crystal, space group, case, measured, functional, volume per atom [Å³/atom]
In1 O1 Ta1, P1, -, -, r2SCAN, 17
HfNbNi2, P4/nmm, -, -, r2SCAN, 15
Lu2 Ni1 O5, P2_12_12_1, -, -, r2SCAN+U, 12
N27 Sc10 Ti13, C2/m, -, -, PBEsol, 11
F1 Ir1 O3, P-1, -, -, r2SCAN+rVV10, 13
Li5Cd2In2Bi5, C2/m, -, -, r2SCAN+rVV10, 28
Bi4 Pd3 Rh2, I4/mmm, -, -, r2SCAN+rVV10, 21
In, R-3m, no spin, In (I4/mmm): volume 26.14 Å³/atom (diffraction), r2SCAN, 27
NbSiO4, P1, -, -, r2SCAN, 14
Co1 F6 Mn1, C2/c, -, -, r2SCAN+U, 12
Sr2GeO3, P21/c, -, -, r2SCAN, 16
Mg1 Mn2 Zn1, P3m1, -, -, r2SCAN, 16
Al1 Mg1 S4 Sc1, Pnma, without spin polarization, -, r2SCAN+rVV10, 21
Ag4 Ba1 O3, I-4, -, -, r2SCAN, 20
MnTiNbN2, P4/nmm, -, -, r2SCAN, 11
Ag1 Ca2 Ni1, Pmma, -, -, r2SCAN, 24
B1 Ba1 O4 Y1, Ama2, -, -, r2SCAN, 15
Ni1 S5 Si2, P2_1, -, -, r2SCAN+rVV10, 20
Co1 Ni4 Zr1, P6_3mc, -, -, r2SCAN, 12
Co1 Fe1 Ir1 Pt1, P4mm, -, -, r2SCAN, 13
C1 La1 Th1, P4/nmm, -, -, r2SCAN+rVV10, 25
Hf1 S6 Ti2, P-31m, -, -, rev-vdW-DF2, 20
TiW2O7, P1, -, -, r2SCAN+U+rVV10, 13
N2 O10 Se3 Zr8, R-3m, -, -, r2SCAN+rVV10, 14